- Ge2SiC (No. 156): LAK mean atomic volume 19 A^3/atom
- ZrGe2SiO8 (No. 5): PBEsol mean atomic volume 17 A^3/atom
- In2AlSb2As (P3m1): PET-MAD-S 1.6 (machine-learned potential) mean atomic volume 31 A^3/atom
- RuIr2NbO8 (Cmm2), +1% biaxial strain in the (001) plane: PBEsol mean atomic volume 11 A^3/atom
- Bi3SbPO4Cl (No. 8), (001) plane strained biaxially by -1.2%: CHGNet 0.3.0 (machine-learned potential) mean atomic volume 20 A^3/atom
- Ti2ZrPb3O9 (No. 65), under 8 GPa pressure: MACE-MPA-0 (machine-learned potential) mean atomic volume 13 A^3/atom
- AlB2-type NbB2 (No. 191): LDA mean atomic volume 9 A^3/atom
- WN2 (No. 187): PBE mean atomic volume 10 A^3/atom [measured: WN2 (R-3m): volume 13.18 Å³/atom (diffraction)]
- Sr2ZrSnO6 (Fm-3m): PBEsol mean atomic volume 14 A^3/atom
- orthorhombic TiBaO3, (010) plane strained biaxially by +1%: PET-OMAD-S+D3(BJ) (machine-learned potential) mean atomic volume 13 A^3/atom [measured: unstrained TiBaO3 (Amm2): volume 12.87 Å³/atom (diffraction)]
- ordered PbHf0.5Ti0.5O3 (No. 99), (100) plane strained biaxially by -1.5%: PBE mean atomic volume 14 A^3/atom
- Pb6C5Ge (No. 156), under 4.5 GPa pressure: PET-OMat-S (machine-learned potential) mean atomic volume 20 A^3/atom
- rutile GeO2 (P42/mnm), at 15 GPa: PET-OMat-S (machine-learned potential) mean atomic volume 9 A^3/atom [measured: GeO2 (P42/mnm) at ambient pressure: volume 9.26 Å³/atom (diffraction)]
- InGa2Al2N5 (Cm), +1.6% uniaxial strain along [001]: PET-OMat-S (machine-learned potential) mean atomic volume 12 A^3/atom
- Ge2N2O (No. 36): PBEsol mean atomic volume 14 A^3/atom [measured: volume 13.68 Å³/atom (diffraction)]
- HgZnSSe (P3m1): LDA mean atomic volume 23 A^3/atom
- YLa3O6 (No. 6): r²SCAN mean atomic volume 16 A^3/atom
- ordered Hf0.5Ti0.5VO4 (No. 35), (010) plane strained biaxially by -2%: PET-OMat-S (machine-learned potential) mean atomic volume 11 A^3/atom
- Al5Cu3Pt2 (No. 123), (001) plane strained biaxially by -1.5%: PBE mean atomic volume 14 A^3/atom
- CoRu4 (No. 166), (0001) plane strained biaxially by +2.4%: PET-OMat-S (machine-learned potential) mean atomic volume 14 A^3/atom
- Cd2SeSO8 (No. 38), (001) plane strained biaxially by -1.6%: PBE+D3(BJ) mean atomic volume 14 A^3/atom
- CSi3 (No. 160): MACE-MPA-0 (machine-learned potential) mean atomic volume 15 A^3/atom
- In3Li (No. 194): PBE mean atomic volume 24 A^3/atom
- ordered Cd0.75Zn0.25S0.25Se0.75 (No. 6), (001) plane strained biaxially by +2.4%: Stillinger-Weber (force field) mean atomic volume 26 A^3/atom
- ZrTi2S3Se3 (No. 156): LDA mean atomic volume 20 A^3/atom
- GeSi2O6 (No. 21), ε_[010] = +0.5%, uniaxial: PBEsol mean atomic volume 15 A^3/atom
- zincblende CdTe (No. 216), under 2 GPa pressure: LDA mean atomic volume 32 A^3/atom [measured: CdTe (F-43m) at ambient pressure: volume 34.01 Å³/atom (diffraction)]
- LiCo6N4 (P-6m2): PBE mean atomic volume 8 A^3/atom
- Al5InN5Sb (No. 156): MACE-MPA-0 (machine-learned potential) mean atomic volume 14 A^3/atom
- Cd2RbAsSe (No. 119): PBE mean atomic volume 35 A^3/atom
- Nb3TaC3 (No. 160), (0001) plane strained biaxially by +1.5%: PBE mean atomic volume 13 A^3/atom
- Na3ScF6 (P21/c), -2% biaxial strain in the (001) plane: PET-OMat-S (machine-learned potential) mean atomic volume 13 A^3/atom [measured: unstrained Na3ScF6 (P21/c): volume 13.20 Å³/atom (diffraction)]